First-principles data

ordered Ta₀.₅Nb₀.₅AsP [Cm] by LAK -> electronic DOS in a window of about ±0.4 eV centered on the Fermi energy 0.092 states/eV per atom
InScO3 [R32], neutral Sc-on-In antisite, 40-atom cell, from the pure elements by MACE-MPA-0+D3(BJ) (machine-learned potential) -> defect formation energy -4.9 eV
CaCdZn₂O₄ [Amm2] by BLYP+D3 -> bulk modulus B 97 GPa
SnGeSb2Te5 [Cm], neutral Te vacancy (site 4 of 5), 36-atom cell by HSE06 -> largest on-site spin moment 0.000 μB
H4NBr [P-43m], (110) surface, 14.0 Å film by r²SCAN -> z_max − z_min of the slab's atomic positions 12.84 angstrom, minimum interatomic distance 1.018 angstrom
RbLuOS [R3m], (11-20) surface, 5.5 Å film by GGA-PBEsol -> EA 1.8 eV
ordered In₀.₅Ga₀.₅P₀.₅As₀.₅ [I2₁2₁2₁] by GGA-PBE -> highest Γ-point phonon frequency of the simulation cell 324.3 cm⁻¹, enthalpy of mixing ΔH_mix from the P4̄m2 end members In₂PAs and Ga₂PAs 9.253 meV atom⁻¹
GeSi₃C [Cm] by SevenNet-l3i5 (machine-learned potential) (remark: doubtful: it relaxed to a cell whose proportions differ from the given one's by over 8%) -> average volume per atom 17 Å^3/atom
Al₃PAsSb [Cm], neutral point defect V_Al (next to 1 As, 1 P and 2 Sb), 54-atom supercell, elemental reference states by MACE-MPA-0+D3(BJ) (machine-learned potential) -> defect formation energy 2.0 eV
Ba2ScTaO6 [Pmm2], neutral O vacancy (site 4 of 5), 30-atom cell by GGA-PBE (remark: doubtful: the moment doesn't fit the electron count, so bands are partly filled on this k-mesh) -> calculated largest gap near EF 1.041 eV, calculated energy of the lowest unoccupied state relative to the highest occupied state 0.000 eV; vs experiment: undoped Ba2ScTaO6 (Fm-3m): band gap 4.66 eV (powder, diffuse reflectance)
ordered Sn₀.₄Ge₀.₆(100) surface [C2/m], H-capped slab of thickness 18.7 Å by vdW-DF-C09 (remark: doubtful) -> electronic DOS in a window of about ±0.2 eV centered on the Fermi energy 0.026 states/eV per atom
ordered W₀.₅Mo₀.₅O₃ [Pmn2₁] by vdW-DF2 -> average volume per atom 14 Å^3/atom